When BaCu2SnS4 (C2) is calculated with DFT-HSE06, the high-frequency dielectric constant is 5.62, the n is 2.37, the birefringence is 0.374, the normal-incidence reflectance below the band gap is 0.165 and the electronic polarisability is 28.0 Å³ per formula unit. In experiments on BaCu2SnS4 (trigonal P31), the electronic permittivity is 4.8 (film, spectroscopic ellipsometry).
When olivine-type sodium lutetium germanate is calculated with DFT-r2SCAN, the high-frequency dielectric constant is 3.12, the ionic dielectric constant is 5.20, the n is 1.77, the birefringence is 0.042, the normal-incidence reflectance below the band gap is 0.077 and the electronic polarisability is 9.23 Å³ per formula unit.